{"formula": "2H-CuGaO₂", "sg": "P6₃/mmc, no. 194", "xc": "PET-OMat-S (machine-learned potential)", "volume [Å³/atom]": 11.4, "experimental value": "CuGaO2 (R-3m): volume 11.32 Å³/atom (diffraction)"}
{"formula": "ZrLa₂N₂S₂", "sg": "P6̄m2, no. 187", "xc": "DFT-LDA", "energy of formation [eV/atom]": -1.60}
{"formula": "ZnGeCl₆", "sg": "R3̄, no. 148", "case": "on the lattice of ZnSnCl6", "xc": "WC", "hole mass (harmonic mean over directions) [m_e]": 2.230}
{"formula": "KSbF₆", "sg": "P4₂/mcm, no. 132", "xc": "HSE06@PBE", "calculated band gap [eV]": 7.51}
{"formula": "TaLiO₃", "sg": "Pnma, no. 62", "xc": "GGA-PBEsol", "volume [Å³/atom]": 10.2, "experimental value": "TaLiO3 (R3c): volume 10.56 Å³/atom (diffraction)"}
{"formula": "AlGa₂In₃As₆", "sg": "P4̄m2, no. 115", "xc": "GGA-PBEsol", "volume [Å³/atom]": 25.4}
{"formula": "monoclinic InSe", "case": "+2.25% uniaxial strain along [010]", "xc": "PBE+D3", "remark": "without LO-TO splitting", "top optical phonon [cm-1]": 210, "experimental value": "unstrained InSe (γ (3R), R3m): highest zone-centre phonon 225 cm⁻¹ (single crystal, A1 nonpolar mode, Raman scattering)"}
{"formula": "A-type Y2O3", "sg": "P-3m1", "xc": "GGA-PBE", "lowest optical phonon at the zone centre (negative if imaginary) [cm⁻¹]": 133.2, "mean electronic relative permittivity": 4.416, "long-wavelength refractive index (mean over directions)": 2.101, "birefringence (extraordinary less ordinary index)": -0.048, "experimental value": "Y2O3 (Ia-3): electronic permittivity 3.64, refractive index 1.87 (at 5000 nm)"}